Crystal & Symmetry & Case & measured & Method & Remark & Result \\
\hline
NbN & Fm-3m & - & Poisson's ratio = 0.26 (sound velocity), Debye temperature = 363 K (calorimetric, heat capacity); NbN (hexagonal epsilon-NbN, P63/mmc): longitudinal speed of sound = 8.77 km/s (ceramic, 300 K, ultrasonic interferometry), transverse speed of sound = 4.91 km/s (ceramic, 300 K, ultrasonic interferometry) & r2SCAN & - & ν$_{VRH}$ 0.312; longitudinal wave velocity of the polycrystalline aggregate 7.853 km s⁻¹; polycrystalline shear wave velocity 4.101 km s⁻¹; elastic-constant Debye temperature T$_{D}$ 619.4 K \\
GeSiN$_{2}$O & P2$_{1}$, monoclinic & -1.5% isotropic strain within the (100) plane & - & PBE & - & strain energy per atom 4.432 meV atom⁻¹; average of the two in-plane principal stresses (tension taken as positive) -3.471 GPa \\
SrSnO$_{3}$ & P4/mbm, tetragonal & -2.25% biaxial (001) strain at constant perpendicular cell length & - & MACE-MPA-0+D3(BJ) (machine-learned potential) & - & strain energy per atom 15.21 meV atom⁻¹; average of the two in-plane principal stresses (tension taken as positive) -8.603 GPa \\
ScIn$_{2}$B$_{3}$N$_{6}$ & P31m, trigonal & - & - & LDA & - & electron effective mass 0.53 m0 \\
TaNbP2 & Imm2 & +4.5% uniaxial strain along [010], other dimensions held & - & PBEsol & - & strain energy per atom 32.02 meV atom⁻¹; σ (uniaxial, tension positive) 14.30 GPa \\
Ru3Ir & Imm2 & -0.8% biaxial strain in the (100) plane & - & r²SCAN+rVV10 & - & electronic DOS in a window of about ±0.2 eV centered on the Fermi energy 0.741 states/eV per atom; mean Fermi velocity ⟨v$_{F}$⟩ 6.415 10⁵ m/s \\
Tl$_{4}$Ga$_{4}$S$_{3}$Se$_{5}$ & P3m1, trigonal & - & - & PBE+D3(BJ) & doubtful: the gap is so narrow that the bands may be crossed or inverted & calculated bandgap energy 0.06 eV \\
SnMoS$_{4}$ & Imma, orthorhombic & - & - & WC & - & atomic volume 22.4 Å³ per atom \\
TiSi$_{5}$C$_{6}$ & P3m1, trigonal & - & - & PBEsol & - & calculated minimum direct energy gap 1.478 eV \\
Ta$_{5}$NbN$_{6}$ & R3, rhombohedral & at 6 GPa & - & PBE & - & electronic DOS in a window of about ±0.4 eV centered on the Fermi energy 0.246 states/eV per atom \\
Cu$_{2}$InGaO$_{4}$ & P$\bar{6}$m2, hexagonal & - & - & PBE & without LO-TO splitting & top zone-centre optical mode 691 cm⁻¹ \\
HfTi5Si6 & Pmmm & at 5 GPa & - & r2SCAN & - & atomic volume 14.4 Å³ per atom \\
KCsClI & P4/mmm, tetragonal & at 1 GPa & - & PBEsol & doubtful & orientationally averaged effective hole mass (harmonic average) 0.848 m0 \\
NbMoS$_{4}$ & P$\bar{6}$m2, hexagonal & - & - & LDA & - & electronic DOS in a window of about ±0.2 eV centered on the Fermi energy 0.428 states/eV per atom \\
monoclinic Ga$_{2}$O$_{3}$ & - & +3% biaxial (001) strain at constant perpendicular cell length & - & PBE & - & average nearest-neighbour interatomic distance 1.914 Å; minimum first-shell distance around Ga 1.877 Å; longest center-to-vertex distance in the Ga coordination polyhedron 2.161 Å \\
Sr$_{2}$ZrRuO$_{6}$ & P4/mmm, tetragonal & - & - & PBE & - & formation energy per atom -2.52 eV per atom \\